Formula, Space group, System, experimental value, Functional, Remark, Result
Mo3SeS5, -, isolated sheet, -, PBE, doubtful, electron affinity 3.90 eV
L12 Au3Pd, -, "neutral palladium vacancy (V_{Pd}), 32-atom cell, Pd-rich", -, r2SCAN, doubtful: it includes the strain energy of another functional's geometry, formation energy 0.95 eV
rhombohedral Cd5S2SeTe2, R3m, "(11-20)-oriented surface, 6.5 Å film", -, PBE, -, electron affinity 3.72 eV
B2 ScRu, Pm-3m, -, volume = 16.43 Å³/atom (diffraction), PBE, -, volume 16.6 Å³/atom
HfO2, Pbca, -, HfO2 (phase not stated): band gap = 5.78 eV, HSE06@PBE, -, calculated band gap 5.84 eV
Cd3HgSe3S, Pm, -, -, r2SCAN, -, hole mass (harmonic mean over directions) 0.181 m_e
monoclinic In3P2As, Cm, -, -, PBE, -, formation energy -0.25 eV/atom
rutile GeO2, P42/mnm, -, volume = 9.23 Å³/atom (diffraction), PBE, -, volume 9.8 Å³/atom